{"compound": "PdNi5", "space_group": "P-3m1", "method": "MEAM (force field)", "cell volume per atom [Å3/atom]": 12}
{"compound": "TaNb3Ir5", "space_group": "Imm2", "method": "r²SCAN", "cell volume per atom [Å3/atom]": 16}
{"compound": "Ti3Ag", "space_group": "P4/nmm", "method": "EAM (force field)", "cell volume per atom [Å3/atom]": 18, "measured": "Ti3Ag (P4/mmm): volume 17.31 Å³/atom (diffraction)"}
{"compound": "Ni", "method": "EAM (force field)", "cell volume per atom [Å3/atom]": 11, "measured": "volume 10.94 Å³/atom (293 K, diffraction)"}